Q: What does r2SCAN give for Li<sub>2</sub>SO<sub>4</sub>·H<sub>2</sub>O [P1]?
A: The cell volume per atom is 10.2 A^3/atom.
When Li2H2SO5 (P21) is measured, the volume is 10.33 Å³/atom (diffraction).

Task: estimate the r2SCAN+rVV10 result for NbTeI [R3m].
Answer: cell volume per atom 27.8 A^3/atom

Task: estimate the B3LYP result for BeWN<sub>2</sub> [R3m].
Answer: cell volume per atom 9.0 A^3/atom

Q: What does r2SCAN+rVV10 give for BiTaF6 [C2/m]?
A: The cell volume per atom is 15.9 A^3/atom.

Task: estimate the r2SCAN+rVV10 result for Pb<sub>3</sub>InTe<sub>4</sub> [R-3m].
Answer: cell volume per atom 32.9 A^3/atom

Q: What does r2SCAN give for K2Au [Fm-3m]?
A: The cell volume per atom is 41.7 A^3/atom.

Q: What does r2SCAN give for antiperovskite Mn3RhN [Pm-3m]?
A: The cell volume per atom is 12.1 A^3/atom.
Experiment gives it a volume of 12.21 Å³/atom (diffraction).

Task: estimate the r2SCAN result for ThSe (thorium monoselenide) [Cmcm].
Answer: cell volume per atom 25.3 A^3/atom
Measurements on ThSe (Fm-3m) find a volume of 25.19 Å³/atom (diffraction).

Q: What does r2SCAN+rVV10 give for BaTa2S4 [Pbcm] (no spin)?
A: The cell volume per atom is 21.9 A^3/atom.

Task: estimate the r2SCAN+rVV10 result for CaCuBeSi<sub>2</sub> [I-4m2].
Answer: cell volume per atom 15.4 A^3/atom

Q: What does r2SCAN give for KLiSeO<sub>3</sub> [Cmc2<sub>1</sub>]?
A: The cell volume per atom is 14.7 A^3/atom.

Q: What does r2SCAN+rVV10 give for BaCu2SnTe4 [Ama2]?
A: The cell volume per atom is 31.5 A^3/atom.

Task: estimate the PBE result for Au<sub>3</sub>InBi<sub>2</sub> [P3m1].
Answer: cell volume per atom 26.0 A^3/atom

Task: estimate the r2SCAN result for CsRbMg<sub>2</sub>H<sub>6</sub> [Fm-3m].
Answer: cell volume per atom 14.6 A^3/atom

Task: estimate the r2SCAN result for LuAlC [Cmcm].
Answer: cell volume per atom 16.6 A^3/atom

Task: estimate the r2SCAN+rVV10 result for hexagonal lanthanum oxysulphide.
Answer: cell volume per atom 19.7 A^3/atom
Experiment gives it a volume of 19.70 Å³/atom (diffraction).